In experiments on OsO2 (P42/mnm), the volume is 10.75 Å³/atom (diffraction).
Task: estimate the PBEsol result for rutile OsO2.
Answer: volume 11 Å³/atom

Task: estimate the PBEsol result for C3 Si2 Ti1 (P3m1) (under biaxial strain of +1.5% in the (0001) plane).
Answer: strain normal to the (0001) plane -0.663 %

Task: estimate the PBEsol result for Al2 Cu1 Ni1 (R3m) (constrained to the AgCuAl2 lattice).
Answer: density of states within about 0.2 eV of the Fermi level 0.527 states/eV per atom

Q: What does PET-OMAD-S (machine-learned potential) give for Ba2SeS (P4/mmm)?
A: The shear modulus (Hill average) is 22.11 GPa, the Young's modulus (Hill average) is 55.99 GPa, the highest zone-centre vibration of the computed cell is 144.3 cm⁻¹, the energy of mixing from BaS and BaSe in the Fm-3m structure is 11.55 meV/atom, the Poisson's ratio (Hill average) is 0.266 and the longitudinal speed of sound in a polycrystal is 3.818 km/s.

Q: What does LDA give for Al2 In1 P2 Sb1 (I-4m2) (remark: doubtful)?
A: The mean electron effective mass is 0.37 m_e.

In the lab, Ge (Fd-3m) shows a volume of 22.64 Å³/atom (298 K, diffraction).
Q: What does PBE give for hexagonal-diamond Ge (P63/mmc)?
A: The volume is 24 Å³/atom.

Task: estimate the LDA result for In1 N3 Sc1 Y1 (P3m1).
Answer: volume 12 Å³/atom

Q: What does PBEsol give for Au1 Cs1 (Pm-3m) (under biaxial strain of -0.5% in the (001) plane)?
A: The shear modulus (Hill average) is 8.36 GPa, the Young's modulus (Hill average) is 21.33 GPa, the energy relative to the unstrained cell is 0.203 meV/atom, the mean in-plane stress, positive in tension is -0.109 GPa and the Poisson's ratio (Hill average) is 0.276.

Q: What does RPBE give for B2 Sr1 (P6/mmm)?
A: The density of states within about 0.2 eV of the Fermi level is 0.487 states/eV per atom and the mean Fermi velocity is 3.920 10⁵ m/s.

Q: What does LDA give for NbWMoNi (F-43m)?
A: The bulk modulus is 264 GPa.

Q: What does HSE06@PBE give for orthorhombic SiS2 (under biaxial strain of +1.2% in the (100) plane)?
A: The calculated band gap is 3.7 eV.

Q: What does revPBE give for C2 Si1 Ta1 (P-4m2)?
A: The calculated band gap is 0.0 eV.

In experiments on unstrained ZnS (cubic, F-43m), the electron mass is 0.34 m_e.
Q: What does LDA give for ZnS (F-43m) (on the lattice of ZnSe)?
A: The mean electron effective mass is 0.12 m_e.

Q: What does GFN1-xTB (tight binding) give for C1 Ge3 (P-4m2)?
A: The bulk modulus is 96 GPa.

Q: What does PBE give for Cl1 Ni1 (Fm-3m)?
A: The formation energy is 0.1 eV/atom.

Task: estimate the PBEsol result for C2 Si1 Zr1 (P3m1) (remark: without LO-TO splitting).
Answer: highest zone-center phonon frequency 765 cm-1